DFT-r2SCAN predicts that the (10-11) surface of LaAu2 [P6/mmm] (10.8 Å film) has an average nearest-neighbor distance ⟨d_NN⟩ of 2.877 Å, a distance between the top and bottom atomic planes of the slab of 8.732 Å and a shortest interatomic distance of 2.748 Å.
DFT-PBEsol gives CrTaO4 [Pmn21] a total magnetic moment per atom of 0.50 μB/atom.
DFT-PBE gives the (10-10) LiAg surface [R-3m] (thickness t = 6.8 Å) an electron work function of 3.30 eV.
r2SCAN0+D4 gives CaF2 [Fm-3m] a calculated largest E_g near the Fermi energy of 10.67 eV and a calculated energy separation between the highest filled and lowest empty states of 10.67 eV. In experiments on it, the band gap is 12.0 eV (fluorite).
SevenNet-0 (machine-learned potential) predicts that the (101) L10-ordered MnGa surface (thickness t = 10.9 Å) has a surface energy σ of 1.25 J/m².
DFT-PBE predicts that TiWSi4 [F222] has a heat of formation of -0.43 eV/atom.
PBE+rVV10L gives a (010) film of FeNiB2 (about 7 Å thick, orientation given in the ordered crystal's axes, with palladium in place of the outermost iron) a total magnetic moment per atom of 0.08 μB/atom.
GLLB-SC predicts that the (11-20) surface of w-BN [P63mc] (7.7 Å film) has a calculated bandgap energy of 6.83 eV. In the lab, bulk BN (phase not stated) shows a band gap of 6.4 eV (300 K, indirect).
PET-OMAD-S (machine-learned potential) gives Na8Mg3InPb4 [P-6m2] (remark: doubtful: the cell and its end members may not have kept one structure) a formation energy referenced to the P63/mmc phases of Na2MgPb and Na2InPb of 0.865 meV/atom.
DFT-PBEsol gives Sc4InN5 [R-3m] a heat of formation of -1.62 eV/atom.
PBE0@PBE gives a sheet of In6Se5S a calculated bandgap energy of 3.21 eV.
TPSS gives GeSiO4 [Cmmm] (remark: doubtful: it includes the strain energy of another functional's geometry) a heat of formation of -2.19 eV/atom.
DFT-r2SCAN gives the (010) TiNbCN surface [C2/m] (thickness t = 7.7 Å) an electron work function of 3.45 eV.
PET-OMat-S+D3(BJ) (machine-learned potential) predicts that the neutral Cs vacancy (V_Cs) (next to 2 Br, 4 Cl, 4 Cs, 2 I and 2 Rb) in Cs3Rb3Cl3IBr2 [Cmm2] (36-atom simulation cell, with respect to the elemental phases) has a defect formation enthalpy ΔH_f of 3.05 eV.
DFT-PBEsol predicts that the (100) ZrSnTe surface [P4/nmm] (thickness t = 6.2 Å) (remark: doubtful: it includes the strain energy of another functional's geometry) has a surface energy σ of 1.08 J/m².
DFT-PBEsol predicts that a sheet of HfSn2STe4Se has an electron work function of 5.24 eV.
DFT-PBE predicts that BaSrTi2O6 [R3m] has a highest zone-center phonon frequency of the computed cell of 770.1 cm^-1.
r2SCAN+SOC predicts that Au2In3Sn [R3m] has a density of electronic states g(E) within roughly 0.4 eV on either side of the Fermi level of 0.349 states/eV per atom.
rev-vdW-DF2 gives the neutral Ge vacancy (V_Ge) (next to 1 Ge and 3 Si) in SiGe [R3m] (biaxially strained by +0.5% in the (0001) plane ({111} in cubic notation), cell of 32 atoms, silicon-rich conditions) (remark: doubtful: it includes the strain energy of another functional's geometry) a defect formation enthalpy ΔH_f of 3.05 eV.
r2SCAN+D3(BJ) gives Hf3ZrS5Se3 [Pm] a conduction-band effective mass of 0.51 mₑ.
DFT-PBE predicts that rock-salt BaS has a highest zone-center phonon frequency of the computed cell of 172.6 cm^-1.
DFT-PBE gives the neutral Pt vacancy (V_Pt) in 1T-PtSe2 (biaxially strained by +1.5% in the (0001) plane, cell of 27 atoms) (remark: doubtful: the average over energy may be far from the value at the Fermi level itself, and can even change the other way) a density of electronic states g(E) within roughly 0.4 eV on either side of the Fermi level of 0.294 states/eV per atom.
DFT-PBE gives the (110) L10 CoPt surface (thickness t = 7.6 Å) a surface energy σ of 2.17 J/m².
r2SCAN+D3(BJ) predicts that Sn2GeSe6 [C2/m] (remark: doubtful: it includes the strain energy of another functional's geometry) has a heat of formation of -0.34 eV/atom.
DFT-HSE06 predicts that rhombohedral Bi2Te3 [R-3m] has a calculated bandgap energy of 0.78 eV. In experiments on Bi2Te3 (R-3m), the band gap is 0.13 eV (trigonal).
PET-OMat-S (machine-learned potential) predicts that the (001) Li2AgSn2 surface [I41/amd] (thickness t = 14.9 Å) has a surface energy σ of 0.88 J/m².
DFT-PBEsol predicts that MnPdGe [P-62m] has an a of 6.996 Å, a unit cell dimension c of 3.027 Å, a ρ of 9.085 g/cm3, an average nearest-neighbor distance ⟨d_NN⟩ of 2.546 Å and a shortest interatomic distance of 2.489 Å. As measured, MnPdGe (P-62m) has a = 6.639, c = 3.577 Å (diffraction).
HSE06@PBE gives a neutral S-on-Te antisite in SnGeSTe [R3m] (28-atom cell) a calculated largest E_g near the Fermi energy of 0.330 eV and a calculated energy separation between the highest filled and lowest empty states of 0.330 eV.
MEAM (force field) gives the (10-10) CoCu surface [P63/mmc] (thickness t = 6.5 Å) a surface energy σ of 1.56 J/m².
DFT-PBEsol predicts that the (0001) β-Ge3N4 surface [P63/m] (thickness t = 6.2 Å) has a surface energy σ of 2.08 J/m².
DFT (LDA) predicts that the (100) Ni2GaBi surface [Pmn21] (thickness t = 4.0 Å) (remark: doubtful: it includes the strain energy of another functional's geometry) has a surface energy σ of 1.36 J/m².
DFT-PBEsol gives the (101) surface of MnSn2 [I4/mcm] (4.1 Å film) a surface energy σ of 0.96 J/m².